DFT results

Mg2HgF6 (space group Pnma); r²SCAN; V/N 12.1 Å³ per atom
monoclinic Lu6O7S2 (space group Pm, no. 6); GGA-PBE; V/N 15.4 Å³ per atom
orthorhombic Cs2MnSnTe4 (space group Fddd, no. 70); r²SCAN+rVV10; V/N 41.0 Å³ per atom; vs measured: volume = 41.67 Å³/atom (diffraction)
triclinic Ra2BaUO6 (space group P1, no. 1); r²SCAN; V/N 21.1 Å³ per atom